Calculated properties

Calculations on Sc3Hf11C13 [R-3m] with DFT (PBEsol) yield a volume per atom of 12.7 Å³ per atom. With DFT (r2SCAN), we obtain for Ag3CrF6 [R-3] a volume per atom of 13.8 Å³ per atom. With hybrid DFT (HSE06), we obtain for La5Al3Ti3O18 [P-1] a volume per atom of 11.6 Å³ per atom. Calculations on Sc3IrV4O16 [C2/m] with r²SCAN+U yield a volume per atom of 12.8 Å³ per atom. With DFT (r2SCAN), we obtain for HfTi2O6 [P-31m] a volume per atom of 10.9 Å³ per atom. With DFT (r2SCAN), we obtain for NaBa3SiS3 [I-43m] a volume per atom of 31.2 Å³ per atom. In the lab, LiBO2 (P21/c) shows a volume of 9.26 Å³/atom (diffraction). With DFT (r2SCAN), we obtain for γ-lithium metaborate a volume per atom of 7.1 Å³ per atom. Calculations on Si2H2S3 [Pnma] with HSE06+D3 yield a volume per atom of 18.8 Å³ per atom. With DFT (r2SCAN), we obtain for NiPt3Si4 [Pm] a volume per atom of 14.3 Å³ per atom. With DFT (PBEsol), we obtain for Sc2Zr3Pb2B8 [P-6m2] a volume per atom of 13.0 Å³ per atom. Calculations on MnIrGa2 [I4/mmm] with DFT (r2SCAN) yield a volume per atom of 14.1 Å³ per atom. With optB86b-vdW, we obtain for LaLuYO3(OH)Se [R-3m] a volume per atom of 15.4 Å³ per atom. Calculations on V2F9 [Cc] with r²SCAN+U+rVV10 yield a volume per atom of 11.9 Å³ per atom. With DFT (r2SCAN), we obtain for LiLa3Ta2O8F4 [C2/c] a volume per atom of 13.8 Å³ per atom. With DFT (r2SCAN), we obtain for Sc3HfOs8 [P3m1] a volume per atom of 16.5 Å³ per atom. Calculations on Ag2ThI6 [C2/m] with r²SCAN+rVV10 yield a volume per atom of 39.6 Å³ per atom. When AlO(OH) (Cmc21) is measured, the volume is 8.16 Å³/atom (diffraction). Calculations on AlO(OH) [Cmc21] with r²SCAN+rVV10 yield a volume per atom of 7.9 Å³ per atom. Measurements on Ba8V7O22 (R-3m) find a volume of 14.90 Å³/atom (diffraction). Calculations on Ba8V7O22 [C2/m] with r²SCAN+U yield a volume per atom of 15.0 Å³ per atom. Calculations on LuPt5Si [P4/mmm] with DFT (r2SCAN) yield a volume per atom of 16.1 Å³ per atom. Calculations on CaHfN2 [P63/mmc] with DFT (r2SCAN) yield a volume per atom of 13.0 Å³ per atom. With r²SCAN+rVV10, we obtain for MgHf2N2Se2 [R-3m] a volume per atom of 16.1 Å³ per atom. With DFT (r2SCAN), we obtain for MgTa2C [P-3m1] a volume per atom of 15.7 Å³ per atom. Calculations on TlMg5Cd2InSe8 [P2/m] with DFT (r2SCAN) yield a volume per atom of 27.8 Å³ per atom. With DFT (r2SCAN), we obtain for Ba8As3Te3 [R3] a volume per atom of 38.2 Å³ per atom.